We ran MACE-MPA-0 (machine-learned potential) on an antimony dopant on a silicon site (Sb_Si) (site 12 of 14) in GeSi7 (R3m) (1/42 substitution) and found that its ΔE_sub is 0.56 eV.
We ran DFT (PBEsol) on the (10-11) facet of AlB2-type VB2 (11.7 Å thick layer) and found that its calculated E_gap is 0.00 eV. Experiment gives bulk VB2 (P6/mmm) a band gap of 0 eV (a metal, no gap).
We ran MACE-MPA-0 (machine-learned potential) on hcp Ni and found that its mean atomic volume is 10.9 Å³/atom. Measurements on Ni (Fm-3m) find a volume of 10.94 Å³/atom (diffraction).
We ran DFT (PBEsol) on the (001) facet of LaAs2 (P2_1/c) (10.2 Å thick layer) and found that its surface energy per unit area is 1.02 J m⁻².